| crystal | space group | case | method | remark | result | experiment |
|---|---|---|---|---|---|---|
| MnCoFe6Pd2Ni2 | #6 | 2 + 2 superlattice | HSE06 hybrid DFT | - | density of states within about 0.4 eV of the Fermi level 0.359 states/eV per atom; spin polarisation near the Fermi level -47.36 %; largest spin moment on one atom 3.740 μB | - |
| Zr2CdC | #63 | - | SOGGA | doubtful: it includes the strain energy of another functional's geometry | energy of formation -0.64 eV per atom | - |
| Cs2MoI3Br3 | #164 | 2 + 2 superlattice | PET-OMat-S (machine-learned potential) | - | volume 42.6 Å³ per atom | - |
| HfSnS4 | #12 | - | DFT-LDA | - | density of states within about 0.4 eV of the Fermi level 0.175 states/eV per atom | - |
| Ru2BC | P-6m2 | 2 + 2 superlattice | DFT (PBEsol) | - | density of states within about 0.4 eV of the Fermi level 0.356 states/eV per atom | - |
| LiBS2 | #122 | - | r2SCAN+D4 | - | volume 14.6 Å³ per atom | - |
| Ta4WRu | #123 | - | MACE-MPA-0 (machine-learned potential) | - | volume 17.0 Å³ per atom | - |
| Cr2Ru2Fe2InGa | #115 | 1 + 1 superlattice | optB86b-vdW | - | net moment 0.27 μB per atom | - |
| Ti4CrMoCo2 | #51 | 2 + 2 superlattice | r2SCAN meta-GGA | - | density of states within about 0.4 eV of the Fermi level 0.750 states/eV per atom; spin polarisation near the Fermi level -13.30 %; largest spin moment on one atom 1.787 μB | - |
| Ni3Sn | P63/mmc | - | r2SCAN meta-GGA | - | volume 12.6 Å³ per atom | volume = 12.89 Å³/atom (diffraction) |
| TaMoRh2 | #123 | 1 + 1 superlattice | DFT-LDA | - | theoretical band gap 0.00 eV | - |
| rocksalt MgSe | - | - | DFT (PBEsol) | - | mean electron mass 0.28 electron masses | - |
| MgZnSn2Sb4 | #17 | 2 + 2 superlattice | DFT (PBEsol) | - | volume 32.6 Å³ per atom | - |
| MoWPt2Pd2 | #25 | 1 + 1 superlattice | r2SCAN meta-GGA | - | volume 15.0 Å³ per atom | - |
| Nb2Ta2AlGa | #187 | 1 + 1 superlattice | r2SCAN meta-GGA | - | volume 16.9 Å³ per atom | - |
| MnFeNi4GaSi | #123 | 1 + 1 superlattice | MACE-MPA-0 (machine-learned potential) | - | bulk modulus 169 GPa | - |
| Mn2VSi | F-43m | - | PBEsol+SOC | doubtful | density of states within about 0.4 eV of the Fermi level 1.351 states/eV per atom; largest spin moment on one atom 1.600 μB; largest orbital moment on one atom, in size 0.004 μB | - |
| Ta4Pt4SiGe3 | Pm | - | DFT (PBEsol) | - | energy of formation -0.54 eV per atom | - |
| La4GePTe2 | #65 | - | rVV10 | - | density of states within about 0.4 eV of the Fermi level 0.396 states/eV per atom | - |
| HfZrSi2Se8 | #82 | - | vdW-DF-C09 | - | density of states within about 0.4 eV of the Fermi level 0.166 states/eV per atom | - |
| Ti2Pb | #63 | - | r2SCAN meta-GGA | - | lattice constant a 3.646 Å; lattice constant b 13.91 Å; lattice constant c 4.519 Å; density 8.781 g/cm³; mean distance to the nearest neighbour 2.894 Å; mean distance from Pb to its 10 nearest neighbours 2.955 Å | - |
| RbAgCdSe2 | #119 | - | DFT (PBEsol) | - | energy of formation -0.65 eV per atom | - |
| HfZrW2Si2 | #42 | - | PET-OMat-S (machine-learned potential) | - | elastic Debye temperature 389.8 K | - |
| Mg2Ga2S5 | - | sheet | MS0 | - | electron affinity 3.67 eV | - |